β-silver(I) selenide was studied in DFT-r2SCAN, where its formation enthalpy equals -0.13 eV per atom. In the lab, it shows a formation enthalpy of -43 kJ/mol, or -0.15 eV/atom (298 K, thermochemical tables).
Within r2SCAN+rVV10, TiZnAl17As19 (P1, triclinic) is found to have a formation enthalpy of -0.57 eV per atom.
Within DFT-r2SCAN, SrPt (Fm-3m, cubic) is found to have a formation enthalpy of -0.70 eV per atom.
Within DFT-r2SCAN, RbK4Ba3Bi4Hf4O24 (P-43m, cubic) is found to have a formation enthalpy of -2.35 eV per atom.
Zr6Os4Tl3 (I4/mmm, tetragonal) was studied in DFT-r2SCAN, where its formation enthalpy equals -0.37 eV per atom.
PbBiAl2O5F (P4_2/m, tetragonal) was studied in DFT-r2SCAN, where its formation enthalpy equals -2.48 eV per atom.
Within DFT-r2SCAN, Cu21Mn3Si3O12(PO4)5 (P1) is found to have a formation enthalpy of -1.43 eV per atom.
NaSn2F9 (P-3c1, trigonal) was studied in DFT-r2SCAN, where its formation enthalpy equals -2.75 eV per atom.
Ra7Ba25O32 (Pm-3m, cubic) was studied in DFT (LDA), where its formation enthalpy equals -2.77 eV per atom.
Within DFT-r2SCAN, W3Si (P4/nmm) is found to have a formation enthalpy of -0.12 eV per atom.
ZrTi2Ru3 (Cmmm, orthorhombic) was studied in DFT-r2SCAN, where its formation enthalpy equals -0.76 eV per atom.
Within r2SCAN+rVV10, ZnAl4As2Se4 (C222) is found to have a formation enthalpy of -0.83 eV per atom.
Within DFT-r2SCAN, Ti5N6 (Cmmm, orthorhombic) is found to have a formation enthalpy of -1.76 eV per atom.
PdAs3 (Im-3) was studied in DFT-PBEsol, where its formation enthalpy equals -0.23 eV per atom.
Within DFT-r2SCAN, LaSc18Hf5N24 (I4/mmm, tetragonal) is found to have a formation enthalpy of -2.12 eV per atom.
Within DFT-r2SCAN, Cs3Mg2Cl7 (I4/mmm, tetragonal) is found to have a formation enthalpy of -2.27 eV per atom.
Within DFT-PBEsol, InGa5Sb29 (P3m1, trigonal) is found to have a formation enthalpy of -0.01 eV per atom.
Within DFT-r2SCAN, Ti3Re2AuHg (I4mm, tetragonal) is found to have a formation enthalpy of -0.41 eV per atom.
Within r2SCAN+rVV10, Cs2Pt2In (Ibam) is found to have a formation enthalpy of -0.06 eV per atom.
Within DFT-r2SCAN, Zn5Sb4O15 (P3c1, trigonal) is found to have a formation enthalpy of -1.56 eV per atom.
K4MgS3 (C2/m) was studied in r2SCAN+rVV10, where its formation enthalpy equals -1.33 eV per atom.
Within DFT (LDA), ScZrW2MoC5 (Pm, monoclinic) is found to have a formation enthalpy of -0.48 eV per atom.
IrSnSb (F-43m, cubic) was studied in DFT-r2SCAN, where its formation enthalpy equals -0.23 eV per atom.
RbBiO3 (R-3, rhombohedral) was studied in DFT-r2SCAN, where its formation enthalpy equals -1.26 eV per atom.